## ordered AlSb0.25As0.75 (P-43m, cubic)
PET-OMAD-S (machine-learned potential) results
shear modulus (Hill average): 34.18 GPa
Young's modulus (Hill average): 86.66 GPa
elastic constant C11: 92.69 GPa
elastic constant C12: 46.88 GPa
elastic constant C44: 44.70 GPa
Poisson's ratio (Hill average): 0.268

## ordered Sn1.5Si1.5Pb2 (Cm, monoclinic)
MACE-MPA-0 (machine-learned potential) results
shear modulus (Hill average): 11.15 GPa
Young's modulus (Hill average): 30.57 GPa
Poisson's ratio (Hill average): 0.371
longitudinal speed of sound in a polycrystal: 2.891 km/s
transverse speed of sound in a polycrystal: 1.309 km/s
elastic Debye temperature: 137.8 K

## barium metatitanate (Pm-3m, cubic), same cell size and shape as BaSnO3
MACE-MPA-0 (machine-learned potential) results
shear modulus (Hill average): 67.13 GPa
Young's modulus (Hill average): 164.0 GPa
elastic constant C11: 152.6 GPa
elastic constant C12: 70.85 GPa
elastic constant C44: 93.62 GPa
Poisson's ratio (Hill average): 0.221
observed: unstrained BaTiO3 (P4mm): shear modulus 37 GPa (298 K); unstrained BaTiO3 (cubic, Pm-3m): Young's modulus 120 GPa (ceramic, above Tc), C11 214 GPa, C12 140 GPa, C44 108 GPa (single crystal, paraelectric phase); unstrained BaTiO3 (tetragonal, P4mm): Poisson's ratio 0.332 (293 K, polycrystal average from single-crystal data)

## TaMo3N4 (P2/m, monoclinic)
PET-OMAD-S (machine-learned potential) results
shear modulus (Hill average): 202.3 GPa
Young's modulus (Hill average): 506.4 GPa
Poisson's ratio (Hill average): 0.252
longitudinal speed of sound in a polycrystal: 7.482 km/s
transverse speed of sound in a polycrystal: 4.310 km/s
elastic Debye temperature: 661.2 K

## Ga2AlSb3 (P3m1, trigonal)
PET-MAD-S 1.6+D3(BJ) (machine-learned potential) results
shear modulus (Hill average): 27.39 GPa
Young's modulus (Hill average): 69.89 GPa
elastic constant C11: 94.82 GPa
elastic constant C12: 33.57 GPa
elastic constant C13: 27.40 GPa
elastic constant C33: 101.2 GPa

## Al3PAs2 (Cmc2_1, orthorhombic)
GFN1-xTB (tight binding) results
shear modulus (Hill average): 31.69 GPa
Young's modulus (Hill average): 82.32 GPa
Poisson's ratio (Hill average): 0.299
Vickers hardness (empirical estimate): 4.785 GPa
longitudinal speed of sound in a polycrystal: 5.724 km/s
transverse speed of sound in a polycrystal: 3.066 km/s

## Sr2HfZrO6 (Fm-3m, cubic), at p = 5 GPa
PBEsol results
shear modulus (Hill average): 105.7 GPa
Young's modulus (Hill average): 267.6 GPa
elastic constant C11: 403.1 GPa
elastic constant C12: 84.64 GPa
elastic constant C44: 79.83 GPa

## YLuO3 (P3m1)
PBEsol results
shear modulus (Hill average): 50.11 GPa
Young's modulus (Hill average): 136.1 GPa
elastic constant C11: 272.3 GPa
elastic constant C12: 159.7 GPa
elastic constant C13: 106.2 GPa

## ZrTi4V2N7 (R3m)
PET-OMat-S (machine-learned potential) results
shear modulus (Hill average): 146.2 GPa
Young's modulus (Hill average): 372.1 GPa
elastic constant C11: 455.2 GPa
elastic constant C12: 167.8 GPa
elastic constant C13: 196.2 GPa
elastic constant C33: 421.6 GPa

## MnNbO4 (Cmmm, orthorhombic)
PBEsol results
remark: not the ground state
shear modulus (Hill average): 76.32 GPa
Young's modulus (Hill average): 194.4 GPa
largest spin moment on one atom: 3.544 μB
Poisson's ratio (Hill average): 0.274
longitudinal speed of sound in a polycrystal: 6.810 km/s
transverse speed of sound in a polycrystal: 3.801 km/s

## InAl2GaSe6 (R3, rhombohedral)
MACE-MPA-0 (machine-learned potential) results
shear modulus (Hill average): 21.70 GPa
Young's modulus (Hill average): 58.42 GPa
elastic constant C11: 102.4 GPa
elastic constant C12: 57.23 GPa
elastic constant C13: 37.75 GPa
elastic constant C33: 101.1 GPa

## ScNi3 (Pm-3m, cubic), same cell size and shape as ScPd3
PET-OMat-S (machine-learned potential) results
shear modulus (Hill average): 33.05 GPa
Young's modulus (Hill average): 74.74 GPa
elastic constant C11: 67.15 GPa
elastic constant C12: 17.02 GPa
elastic constant C44: 39.77 GPa
Poisson's ratio (Hill average): 0.131

## PbGe2WO8 (Cmm2)
MACE-MPA-0 (machine-learned potential) results
shear modulus (Hill average): 82.67 GPa
Young's modulus (Hill average): 208.3 GPa

## Sn4C3Ge (P-43m)
PBE+D3(BJ) results
shear modulus (Hill average): 59.23 GPa
Young's modulus (Hill average): 145.5 GPa
elastic constant C11: 145.9 GPa
elastic constant C12: 61.12 GPa
elastic constant C44: 74.11 GPa
Poisson's ratio (Hill average): 0.229

## InI (Pm-3m)
PET-MAD-S 1.6 (machine-learned potential) results
shear modulus (Hill average): 8.05 GPa
Young's modulus (Hill average): 21.14 GPa
elastic constant C11: 33.01 GPa
elastic constant C12: 11.79 GPa
elastic constant C44: 6.68 GPa
Poisson's ratio (Hill average): 0.313

## Ga3PAs2 (I-4m2, tetragonal)
GFN1-xTB (tight binding) results
shear modulus (Hill average): 30.83 GPa
Young's modulus (Hill average): 79.05 GPa
elastic constant C11: 106.9 GPa
elastic constant C12: 29.51 GPa
elastic constant C13: 45.47 GPa
elastic constant C33: 89.89 GPa

## CuPt-ordered GaP0.5As0.5
PBE results
shear modulus (Hill average): 45.55 GPa
Young's modulus (Hill average): 111.7 GPa
elastic constant C11: 135.6 GPa
elastic constant C12: 37.53 GPa
elastic constant C13: 29.74 GPa

## GeHfO3 (Pm-3m, cubic)
vdW-DF-cx results
shear modulus (Hill average): 80.19 GPa
Young's modulus (Hill average): 209.5 GPa
elastic constant C11: 373.1 GPa
elastic constant C12: 83.71 GPa
elastic constant C44: 52.82 GPa

## Y6ZnGaC2 (Fm-3m)
PBEsol results
remark: doubtful: differences from other cells or methods may come from unequal k-meshes, smearings or other settings
shear modulus (Hill average): 50.22 GPa
Young's modulus (Hill average): 124.3 GPa
elastic constant C11: 153.4 GPa
elastic constant C12: 41.50 GPa
elastic constant C44: 46.71 GPa

## carbon (Fd-3m, cubic)
PBE+D3(BJ) results
shear modulus (Hill average): 528.4 GPa
Young's modulus (Hill average): 1134 GPa
elastic constant C11: 1066 GPa
elastic constant C12: 132.0 GPa
elastic constant C44: 573.7 GPa
observed: shear modulus 532.6 GPa (diamond, single crystal, GHz-ultrasonic interferometry), Young's modulus 1200 GPa (diamond, approximate value), C11 1079 GPa (cubic, single crystal), C12 124 GPa (diamond, single crystal, 298 K, adiabatic), C44 574 GPa (diamond, single crystal, 300 K, inelastic X-ray scattering)

## MgMnSSe (Pmm2, orthorhombic)
PET-OMat-S (machine-learned potential) results
remark: not the ground state
shear modulus (Hill average): 15.98 GPa
Young's modulus (Hill average): 43.40 GPa

## trilithium arsenide (P6_3/mmc, hexagonal)
PBEsol results
shear modulus (Hill average): 31.62 GPa
Young's modulus (Hill average): 73.26 GPa
elastic constant C11: 91.11 GPa
elastic constant C12: 18.34 GPa
elastic constant C13: 2.16 GPa

## NaCu2 (Fd-3m), on the lattice of NaPt2
PET-OMat-S (machine-learned potential) results
shear modulus (Hill average): 18.26 GPa
Young's modulus (Hill average): 45.30 GPa
elastic constant C11: 51.35 GPa
elastic constant C12: 17.88 GPa
elastic constant C44: 19.36 GPa
Poisson's ratio (Hill average): 0.240

## gallium(III) phosphate (I-4, tetragonal)
BLYP results
shear modulus (Hill average): 20.79 GPa
Young's modulus (Hill average): 49.78 GPa
elastic constant C11: 61.32 GPa
elastic constant C12: -7.70 GPa
elastic constant C13: 22.78 GPa

## NbSiC2 (R3m)
PET-MAD-S 1.6 (machine-learned potential) results
shear modulus (Hill average): 98.34 GPa
Young's modulus (Hill average): 253.2 GPa
elastic constant C11: 354.4 GPa
elastic constant C12: 77.98 GPa
elastic constant C13: 135.9 GPa
elastic constant C33: 391.8 GPa

## SnGeSi2O8 (Pm, monoclinic)
SevenNet-l3i5 (machine-learned potential) results
shear modulus (Hill average): 138.3 GPa
Young's modulus (Hill average): 346.6 GPa
Poisson's ratio (Hill average): 0.253
longitudinal speed of sound in a polycrystal: 8.738 km/s
transverse speed of sound in a polycrystal: 5.024 km/s
elastic Debye temperature: 784.9 K

## ordered Cd0.5Hg0.5Se (P-4m2, tetragonal)
r2SCAN results
shear modulus (Hill average): 14.32 GPa
Young's modulus (Hill average): 39.28 GPa
elastic constant C11: 75.53 GPa
elastic constant C12: 32.23 GPa
elastic constant C13: 45.59 GPa
elastic constant C33: 60.74 GPa

## Cd6S4SeTe (P3m1)
PBEsol results
remark: doubtful
shear modulus (Hill average): 12.81 GPa
Young's modulus (Hill average): 35.65 GPa
elastic constant C11: 71.04 GPa
elastic constant C12: 53.14 GPa
elastic constant C13: 39.22 GPa
elastic constant C33: 87.81 GPa

## zincblende Si0.5Ge0.5 (F-43m, cubic)
GFN1-xTB (tight binding) results
shear modulus (Hill average): 38.81 GPa
Young's modulus (Hill average): 99.55 GPa
energy relative to the Imm2 structure: 12.73 meV/atom

## Li4CaSe2I2 (P4/mmm, tetragonal)
MACE-MPA-0 (machine-learned potential) results
shear modulus (Hill average): 9.88 GPa
Young's modulus (Hill average): 25.53 GPa
elastic constant C11: 33.87 GPa
elastic constant C12: 14.42 GPa
elastic constant C13: 14.96 GPa
elastic constant C33: 27.77 GPa

## BiGaO3 (C2/m, monoclinic)
MACE-MPA-0 (machine-learned potential) results
shear modulus (Hill average): 31.39 GPa
Young's modulus (Hill average): 85.23 GPa
Poisson's ratio (Hill average): 0.358
longitudinal speed of sound in a polycrystal: 4.421 km/s
transverse speed of sound in a polycrystal: 2.080 km/s
elastic Debye temperature: 282.9 K

## gallium monoarsenide (P6_3/mmc, hexagonal)
PET-MAD-S 1.6 (machine-learned potential) results
shear modulus (Hill average): 14.05 GPa
Young's modulus (Hill average): 39.94 GPa
energy relative to the zinc blende structure: 450.1 meV/atom
Poisson's ratio (Hill average): 0.421
longitudinal speed of sound in a polycrystal: 4.052 km/s
transverse speed of sound in a polycrystal: 1.498 km/s
observed: GaAs (F-43m): Young's modulus 119 GPa (single crystal), Poisson's ratio 0.25, longitudinal speed of sound 5.12 km/s, transverse speed of sound 3.35 km/s (300 K); GaAs (zincblende, F-43m): shear modulus 48.8 GPa (isotropic polycrystal average)